Computed values

| compound | symmetry | case | functional | remark | result | observed |
|---|---|---|---|---|---|---|
| Mo₇Nb | P4/mmm | shear strain of +1.2% between the [100] and [001] directions | r2SCAN-L | - | theoretical electronic band gap 0.00 eV | - |
| F₇PSi | P-1 | - | HSE06 | - | theoretical lowest direct bandgap 5.156 eV | - |
| N₃PSn₂ | P2₁ | - | LDA | - | formation enthalpy 0.15 eV/atom | - |
| O₈U₃ | Cmmm | (010) biaxial strain, ε = +1.5% | PBEsol | doubtful | density of states within about 0.4 eV of the Fermi energy 0.928 states/eV per atom; spin polarization near the Fermi level 71.05 % | - |
| SSb | P-3m1 | - | MS2 | doubtful: it includes the strain energy of another functional's geometry | formation enthalpy -0.16 eV/atom | - |
| Ag₃Mn | P4/mmm | shear strain of +3.6% between the [110] and [001] directions | PBEsol | - | density of states within about 0.4 eV of the Fermi energy 0.588 states/eV per atom; largest atomic spin magnetic moment 4.018 μB; energy relative to the unstrained structure 4.018 meV/atom; shear stress τ 2.132 GPa | - |
| Ge₄NdRh₆ | P-6m2 | at 16 GPa | r²SCAN | doubtful | n at 589 nm 3.502; extinction coefficient at 589 nm 3.051 | - |
| UH2O4 | Cmce | +3% biaxial strain in the (100) plane | PBEsol | - | volume 10.8 Å^3/atom | unstrained UH2O4 (Pbca): volume 12.59 Å³/atom (diffraction) |
| BeTe | P4₂/mnm | - | CAM-B3LYP | - | theoretical lowest direct bandgap 5.708 eV | BeTe (F-43m): smallest direct gap 4.1 eV (298 K) |
| AgLaSe | P4/nmm | - | HSE06 | - | density of states within about 0.2 eV of the Fermi energy 0.151 states/eV per atom | - |
| α-nitrogen (N) | - | - | SevenNet-l3i5+D3(BJ) (machine-learned potential) | - | volume 20.9 Å^3/atom | - |
| BaTl4Sb2 | C2/m | - | HSE06 | - | theoretical electronic band gap 0.00 eV | - |
| O₇PdY₄ | C2/m | - | SevenNet-0 (machine-learned potential) | - | bulk modulus B 125 GPa | - |
| CaH2 | Fm-3m | - | r²SCAN | - | energy at which optical absorption first reaches 10 per micrometre 3.871 eV; reflectivity at 589 nm 11.29 %; n at 589 nm 2.012; extinction coefficient at 589 nm 0.000; n at 193 nm 1.590; extinction coefficient at 193 nm 0.695 | - |
| LuMg2La | Fm-3m | - | PBEsol | - | formation enthalpy -0.06 eV/atom | - |
| CrMnO₆Ti | P312 | shear strain of +2.4% between the [0001] and [1-100] directions | PBEsol+DMFT | not the ground state | largest persistent d-electron local moment in the paramagnet 2.870 μB; highest instantaneous on-site magnetic moment of the d electrons 3.083 μB | - |
| BaH₁₂Sn₂Sr | R-3m | - | PBEsol | - | volume 11.9 Å^3/atom | - |
| NiP₂RuTi₂ | I-42d | - | HSE06 | - | volume 14.5 Å^3/atom | - |
| AlCo₄Hf₃ | R-3m | - | PET-OMat-S (machine-learned potential) | without LO-TO splitting | top zone-centre optical mode 264 cm⁻¹ | - |
| LaTaO4 | Cmc21 | - | HSE06 | - | theoretical electronic band gap 4.87 eV | - |
| Sn5Ge3O8 | I4mm | on the lattice of Pb5Ge3O8 | HSE06 | - | theoretical lowest direct bandgap 1.785 eV; median energy of optical transitions 5.447 eV | - |
| CeFeRu | Imma | - | PBEsol | - | net magnetic moment μ 0.52 μB/atom | - |
| GeSeTe | - | sheet, -0.5% biaxial strain in its plane | PBEsol+SOC | doubtful | WF 5.07 eV | - |
| Cs2PtC6N6 | P-31m | - | PBEsol | - | shear modulus (VRH average) 3.76 GPa; isotropic Young's modulus in the Voigt–Reuss–Hill (VRH) scheme 10.30 GPa; elastic stiffness constant C11 18.45 GPa; elastic stiffness constant C12 11.96 GPa; elastic stiffness constant C13 11.78 GPa | - |
| C₃₄H₂₈N₄ | C2/m | at 1.5 GPa | r2SCAN+D3(BJ)-ATM | - | volume 8.8 Å^3/atom | C34H28N4 (C2/m) at ambient pressure: volume 10.25 Å³/atom (296 K, diffraction) |
| TaNbMo8 | P4/m | -1% biaxial strain in the (100) plane | CHGNet 0.3.0 (machine-learned potential) | - | energy relative to the unstrained structure 1.778 meV/atom; average in-plane normal stress (+ tensile, − compressive) -1.697 GPa | - |
| Zr4Fe7Ge6 | Im-3m | - | PBEsol+DMFT | - | theoretical electronic band gap 0.00 eV | - |
| ScAuTe2 | R-3m | - | PBEsol | - | density of states within about 0.2 eV of the Fermi energy 0.193 states/eV per atom; average Fermi velocity 3.990 10⁵ m/s | - |
| LaRbSe₂ | R-3m | - | HSE06 | - | bulk modulus B 33 GPa | - |
| Al₂GaGeRhSc₃Sn | Ima2 | - | r²SCAN | - | volume 18.3 Å^3/atom | - |
| Cl₅Fr₄IK₂ | P-3m1 | at 6 GPa | r²SCAN | - | electron band mass 0.42 m_0 | - |
| CHf₃Si | Cmcm | (001) biaxial strain, ε = -1.6% | r²SCAN | - | density of states within about 0.2 eV of the Fermi energy 0.484 states/eV per atom; energy relative to the unstrained structure 8.945 meV/atom; average in-plane normal stress (+ tensile, − compressive) -5.594 GPa | - |